First-principles data

formula	space group	system	method	volume [Å³ per atom]	measured
GaAl4Sb5	Cm	+1.2% biaxial strain in the (100) plane	DFT (PBE)	30.7	-
CO2	C2	-	PET-MAD-S 1.6 (machine-learned potential)	9.1	CO2 (Pa-3): volume 14.82 Å³/atom (150 K, diffraction)
Fe4PtPdNi2	Pmm2	biaxially strained by -3% in the (100) plane	PET-OMat-S (machine-learned potential)	11.7	-
Ta6WB7	C2/m	-	MACE-MPA-0 (machine-learned potential)	12.0	-
MgHgSe2	P-4m2	-	DFT-LDA	26.9	-
1T-HfS2	P-3m1	+2% uniaxial strain along [11-20]	PET-OMat-S+D3(BJ) (machine-learned potential)	21.8	-
SnSSe	P6_3mc	-	rev-vdW-DF2	24.2	-
NaGaO2	P6_3/mmc	-	DFT (PBE)	12.8	NaGaO2 (Pna21): volume 13.12 Å³/atom (diffraction)
LiCNS	P6_3mc	-	PET-MAD-S 1.6 (machine-learned potential)	20.5	-
Pb2SnTiS6	Amm2	under 2 GPa pressure	AM05	23.1	-
Al3BN4	Cmc2_1	-	PET-OMat-S+D3(BJ) (machine-learned potential)	9.1	-
InAlP2	Ima2	-	GFN1-xTB (tight binding)	23.8	-
delta-Ni2Al3	-	-	DFT-LDA	13.0	-
HgMgS2	P3m1	-	DFT (PBE)	25.0	-
Ge3Si5	R3m	-	PET-OMAD-S (machine-learned potential)	20.9	-
Ga4P2AsSb	Cm	-	DFT (PBE)	23.7	-